First-principles data

- cadmium germanium phosphide [#115]: SevenNet-l3i5 (machine-learned potential) formation energy from the elements -0.07 eV/atom; vs lab value: CdGeP2 (I-42d): formation enthalpy = -97.2 kJ/mol
- Mg2V2O7 [P-1], +1% uniaxial strain along [010]: HSE lattice constant a 4.907 Å, unit-cell parameter b 5.481 Å, lattice constant c 10.64 Å, D_calc 3.246 g/cc, mean nearest-neighbor separation 1.745 Å, shortest V–neighbor distance in the first coordination shell 1.616 Å; vs lab value: Mg2V2O7 (P-1): a = 4.928, b = 5.416, c = 10.67 Å (powder X-ray diffraction, on the paper's own axes); unstrained Mg2V2O7 (triclinic, P-1): density = 3.1 g/cm³ (observed density)
- orthorhombic SiS2 [Ibam], -3% biaxial strain in the (010) plane: PBEsol+D3 (remark: doubtful: it relaxed to a cell whose proportions differ from the given one's by over 8%) average volume per atom 22.2 A^3/atom; vs lab value: unstrained SiS2 (Ibam): volume = 24.96 Å³/atom (diffraction)
- In3GaTe2Se2 [#160], biaxial ε_∥ = +2.4%, (0001) plane: HLE17 calculated E_g 0.22 eV
- Ba4Sr6PdPt [#47]: MACE-MPA-0 (machine-learned potential) average volume per atom 49.9 A^3/atom
- TaTiMn4B2 [#38], +0.8% uniaxial deformation along [100]: SOGGA density of states N(E) averaged over approximately E_F ± 0.2 eV 0.868 states/eV per atom, near-E_F spin polarization -12.97 %, largest atomic spin magnetic moment 0.316 μ_B
- Mg2HgZnTe4 [#156]: GGA-PBEsol formation energy from the elements -0.52 eV/atom
- Pd5Sn2 [#123]: r²SCAN density of states N(E) averaged over approximately E_F ± 0.2 eV 0.179 states/eV per atom, isotropic shear modulus μ (Hill approximation) 53.47 GPa, Young's modulus (Voigt–Reuss–Hill average) 143.2 GPa, elastic tensor component C11 196.7 GPa, elastic tensor component C12 119.3 GPa, elastic tensor component C13 128.6 GPa
- Y4IrNi3 [#139]: SevenNet-l3i5 (machine-learned potential) isotropic shear modulus μ (Hill approximation) 23.47 GPa, Young's modulus (Voigt–Reuss–Hill average) 64.76 GPa, elastic tensor component C11 122.1 GPa, elastic tensor component C12 79.13 GPa, elastic tensor component C13 67.45 GPa, elastic tensor component C33 134.3 GPa
- SbNO [#9]: HSE average volume per atom 20.8 A^3/atom
- HfSiO4 [I41/amd], +0.5% biaxial strain in the (001) plane: HSE06+BSE (remark: doubtful: the k-points may have missed a band edge, or a crossing of bands) ground-state direct-exciton binding energy 1.071 eV
- InNiF3 [#221]: r²SCAN0 largest atomic spin magnetic moment 1.830 μ_B
- Li2Tl2SiS6 [#9]: SOGGA electron effective mass m* 0.34 m0
- ZrSnSe4 [#10]: r²SCAN+D3(BJ) average volume per atom 26.1 A^3/atom
- ZrSn2S6 [#162], P-31m ordered phase, 67% dissimilar pairs: HSE06+D3 average volume per atom 23.7 A^3/atom
- VRe8 [#139]: r²SCAN+SOC density of states N(E) averaged over approximately E_F ± 0.2 eV 0.881 states/eV per atom